Task: estimate the r2SCAN result for ZnTa5 [P-62m, no. 189].
Answer: computed E_gap 0.00 eV

Task: estimate the LDA (VWN) result for hexagonal close-packed nickel (strained +4.5% in shear between [1-100] and [11-20]).
Answer: density of states N(E) averaged over approximately E_F ± 0.2 eV 1.984 states/eV per atom, average band velocity magnitude at E_F 1.994 10⁵ m/s, electron spin polarization in an energy window around E_F -82.13 % and maximum local spin moment 0.640 μ_B
When unstrained Ni (Fm-3m) is measured, the ordered moment is 0.6 μB (for Ni, reduced to saturation at 0 K).

Task: estimate the r2SCAN result for LaSF (lanthanum fluorosulfide) [R-3m, no. 166].
Answer: formation energy -3.38 eV/atom

Q: What does PBEsol give for CdMgS2 [Pmn21]?
A: The lowest q = 0 optical phonon frequency ν_opt (minus sign if imaginary) is 49.73 1/cm, the relative permittivity ε_r (electronic contribution, averaged over directions) is 5.058 and the polarization-averaged long-wavelength refractive index is 2.249.

Q: What does HSE06 give for Zr2Se [P-3m1, no. 164]?
A: The density of states N(E) averaged over approximately E_F ± 0.2 eV is 0.263 states/eV per atom and the average band velocity magnitude at E_F is 3.800 10⁵ m/s.

Task: estimate the MACE-MPA-0 (machine-learned potential) result for ZnGa2O4 [Imma].
Answer: formation energy -1.87 eV/atom

Task: estimate the SevenNet-0 (machine-learned potential) result for Mg2PtAl [P63/mmc].
Answer: Hill-averaged shear modulus G_H 34.16 GPa, Young's modulus (Voigt–Reuss–Hill average) 91.64 GPa, C11 145.5 GPa, C12 90.28 GPa, C13 60.28 GPa and C33 156.1 GPa

Task: estimate the PBEsol result for AlAgTi [Immm, no. 71] (remark: without LO-TO splitting).
Answer: highest-frequency Γ mode without LO–TO splitting 348 1/cm

Q: What does vdW-DF2 give for ZrIr2Li [P4/mmm]?
A: The density of states N(E) averaged over approximately E_F ± 0.2 eV is 0.638 states/eV per atom.

Q: What does r²SCAN+D3(BJ)-ATM give for Bi2PdBaO6 [R3, no. 146]?
A: The computed E_gap is 1.29 eV.

Task: estimate the optB88-vdW result for Ta2VMo2 [R-3m].
Answer: formation energy -0.09 eV/atom

Q: What does PBEsol give for ordered Hg0.75Cd0.25Se0.25Te0.75 [Pmm2, no. 25]?
A: The B_0 is 44 GPa.

Q: What does PBEsol give for ordered Rb0.25K0.75NaS [I4mm, no. 107] (remark: doubtful)?
A: The m_h* (harmonic average over directions) is 1.431 m₀.

Q: What does WC give for Nb3Zr3N4 [R32, no. 155]?
A: The density of states N(E) averaged over approximately E_F ± 0.2 eV is 0.524 states/eV per atom.

Task: estimate the HSE06 result for CuLaBaSe4 [I4mm, no. 107].
Answer: formation energy -1.47 eV/atom

Task: estimate the PET-OMat-S (machine-learned potential) result for AuCa2Sb [P4/mmm, no. 123].
Answer: atomic volume 26.6 Å^3/atom